Simulation summary

tetragonal Sn2PbSSeTe (I4mm, #107) | LDA | volume 26.9 Å³ per atom
Cd3HgSb4As4 (R3m), +3% biaxial strain in the (0001) plane | AM05 | volume 25.5 Å³ per atom
hexagonal V3ZnC2 (P63/mmc, #194) | HSE | volume 10.7 Å³ per atom
ScIrPdIn (I-4m2) | r²SCAN | volume 16.9 Å³ per atom
monoclinic Na2CaHfTe4 (P2/m, #10), at 8 GPa | r²SCAN | volume 25.8 Å³ per atom
tetragonal HfRu2Si2 (I4/mmm, #139) | HSE | volume 15.2 Å³ per atom
cubic ScZrMo4 (F-43m, #216) | SOGGA | volume 17.6 Å³ per atom
tetragonal BaCuZnGa2 (I-4m2, #119) | rMS-RPBEl | volume 21.6 Å³ per atom
orthorhombic Nb2NiSi2 (Immm, #71) | LDA | volume 13.8 Å³ per atom
rocksalt InN | r²SCAN | volume 12.6 Å³ per atom [observed: InN (P63mc): volume 15.39 Å³/atom (diffraction)]
trigonal Ge3S5Te (P31m, #157) | LDA | volume 20.3 Å³ per atom
V2H (C2/m) | r²SCAN | volume 9.5 Å³ per atom
trigonal YIn2S3 (P-3m1, #164) | GGA-PBEsol | volume 23.6 Å³ per atom
monoclinic Ga3AlBi3As (Pm, #6) | r2SCAN+SOC | volume 29.8 Å³ per atom
monoclinic Hg6Se4TeS (Cm, #8) | HSE | volume 29.8 Å³ per atom
BeOsPb (I4mm) | r²SCAN | volume 16.1 Å³ per atom